First-principles data

## NaScPd6O8 (Pm-3)
DFT (PBE) results
calculated bandgap energy: 0.00 eV

## MnZn (Pm-3m)
DFT (PBEsol) results
N(E) within ~0.2 eV of EF: 0.511 states/eV per atom
mean Fermi velocity ⟨vF⟩: 3.078 10⁵ m/s
electron spin polarization in an energy window around EF: -49.77 %
single-crystal elastic constant C11: 143.5 GPa
single-crystal elastic constant C12: 129.4 GPa
single-crystal elastic constant C44: 122.5 GPa

## WNi (P4/mmm), -1.6% biaxial strain in the (001) plane
DFT (PBEsol) results
N(E) within ~0.2 eV of EF: 0.958 states/eV per atom
mean Fermi velocity ⟨vF⟩: 4.267 10⁵ m/s
energy relative to the unstrained structure: 8.037 meV/atom
average in-plane stress (tensile positive): -5.887 GPa

## anti-Ruddlesden-Popper Sr4Sb2O
DFT (r2SCAN) results
effective mass of electrons: 0.24 m_0

## Li2AgIn (F-43m)
DFT (r2SCAN) results
mean atomic volume: 17.6 Å³/atom
experiment: volume 17.74 Å³/atom (diffraction)

## hexagonal boron nitride, +3% [0001] uniaxial strain, lateral dimensions fixed
hybrid DFT (HSE06) results
calculated bandgap energy: 4.97 eV
experiment: unstrained BN (hexagonal, P63/mmc): band gap 6.4 eV (approximate)

## SrLaGaO4 (I4mm), +1.5% biaxial strain in the (110) plane
PBE+D3 results
effective mass of electrons: 0.72 m_0

## bismuth(III) telluride (Bi2Te3), two-dimensional (2D) nanosheet
DFT (r2SCAN) results
electron affinity (EA): 4.43 eV

## YNi2Ga2C (I4/mmm)
DFT (PBE) results
N(E) within ~0.2 eV of EF: 0.460 states/eV per atom
unscreened plasma energy averaged over polarisation directions: 3.971 eV
ab-plane unscreened plasma frequency: 3.838 eV
ωp ∥ c: 4.224 eV
direction-averaged ρλ: 14.20 10⁻¹⁶ Ω m²
(ρλ)_ab: 15.83 10⁻¹⁶ Ω m²

## TaNbN2 (P-6)
DFT (PBEsol) results
heat of formation: -1.33 eV/atom

## InBiS2 (P-6m2)
DFT (r2SCAN) results
remark: doubtful: it includes the strain energy of another functional's geometry
heat of formation: -0.15 eV/atom

## Ni3Cd3AlAs (Pmm2), under 5 GPa
DFT (PBEsol) results
unit cell dimension a: 3.525 Å
b: 8.165 Å
c-axis length: 4.085 Å
mass per unit volume: 8.691 g/cc
⟨dNN⟩: 2.555 Å
minimum first-shell coordination distance d_min of Ni: 2.494 Å